First-principles data

[r²SCAN+rVV10] Bi2Te3 in R-3m, -0.75% biaxial strain in the (0001) plane: calculated minimum direct energy gap = 0.482 eV; vs lab value: unstrained Bi2Te3 (R-3m): smallest direct gap = 0.18 eV
[HSE06@PBE] Cs2Sn2Cl3Br3 in #115, +1.2% [100] uniaxial strain: calculated minimum direct energy gap = 1.413 eV; vs lab value: unstrained CsSnCl1.5Br1.5 (alloy, Pm-3m): band gap = 2.26 eV (diffuse reflectance)
[optB88-vdW] MgO in Fm-3m: calculated minimum direct energy gap = 4.396 eV; vs lab value: band gap = 8.0 eV (rock-salt, approximate value)
[DFT-PBE] Cd5Se3Te2 in Imm2: calculated minimum direct energy gap = 0.247 eV; vs lab value: CdSe0.6Te0.4 (hexagonal, P63mc): band gap = 1.55 eV (film, optical absorption)
[hybrid DFT (HSE06)] BiSbTa2O4S4, free-standing 2D crystal: calculated minimum direct energy gap = 3.093 eV
[HSEsol] Bi3SbTe6 in Pm: calculated minimum direct energy gap = 0.421 eV
[DFT (LDA)] Sc3B4N7 in Cm, at 2 GPa: calculated minimum direct energy gap = 0.740 eV
[GW (G0W0@PBE)] Al2PAs in P3m1, +3% biaxial strain in the (0001) plane: calculated minimum direct energy gap = 2.051 eV
[DFT-PBEsol] Zn3P2 (zinc phosphide) in #206: calculated minimum direct energy gap = 0.219 eV; vs lab value: Zn3P2 (P42/nmc): band gap = 1.5 eV (300 K, direct)
[HSE06@PBE] RbLiTa2O6 in Fm-3m, at 5 GPa: calculated minimum direct energy gap = 4.038 eV
[DFT-PBEsol] wurtzite zinc(II) oxide, +1% [11-20] uniaxial strain: calculated minimum direct energy gap = 0.667 eV; vs lab value: unstrained ZnO (wurtzite, P63mc): band gap = 3.2 eV
[HSE03] ScB2AlN4 in #111: calculated minimum direct energy gap = 3.699 eV